According to PBE, the (010) surface of orthorhombic magnesium silicon nitride (thickness t = 13.0 Å) has an ionisation energy of 5.5 eV.
At the MACE-MPA-0 (machine-learned potential) level, tetragonal Ni4AgZn5 (P4/mmm) shows an elastic tensor component C44 of 75.23 GPa and a Poisson's ratio (Voigt–Reuss–Hill average) of 0.375.
At the r2SCAN level, rutile HfO2 (P42/mnm) shows a cell parameter a of 4.838 Å, a c-axis length of 3.220 Å, a density of 9.273 g/cm^3, a nearest-neighbor distance averaged over all atoms of 2.087 Å and an average distance between Hf and its 6 nearest neighbours of 2.090 Å. In the lab, HfO2 (phase not stated) shows a density of 10.108 g/cm³ (X-ray diffraction).
According to PBE, cubic dipotassium hexafluoronickelate (K2NiF6) (Fm-3m) has a ΔE_f of -2.2 eV atom⁻¹. Measurements on it find a formation enthalpy of -1963 kJ/mol, or -2.261 eV per atom (at 298 K, by solution calorimetry).